Simulation summary

Task: estimate the DFT-PBE result for EuPbS2 in R-3m (-4.5% biaxial strain in the (0001) plane).
Answer: net magnetization 1.75 μB per atom

Task: estimate the HSEsol result for VSe in Cmcm.
Answer: net magnetization 0.00 μB per atom

Q: What does DFT (LDA) give for Co3O4 in Fd-3m (remark: not the ground state)?
A: The net magnetization is 0.42 μB per atom.

Task: estimate the DFT (LDA) result for Ce2SnS5 in Pbam.
Answer: net magnetization 0.17 μB per atom

Task: estimate the DFT-PBEsol result for ZrTi2CrC4 in C2/m (-0.5% biaxial strain in the (001) plane).
Answer: net magnetization 0.14 μB per atom

When unstrained Fe0.5Co0.5 (Pm-3m) is measured, the saturation moment per atom is 2.42 μB (magnetization).
Task: estimate the DFT-PBEsol result for FeCo in Pm-3m (on the lattice of FePd).
Answer: net magnetization 2.37 μB per atom

Task: estimate the DFT-r2SCAN result for Cs6TiCrO7 in Pc.
Answer: net magnetization 0.13 μB per atom

Task: estimate the DFT-PBEsol result for Fe3Li3Se4 in Cm (-4.5% biaxial strain in the (001) plane).
Answer: net magnetization 0.32 μB per atom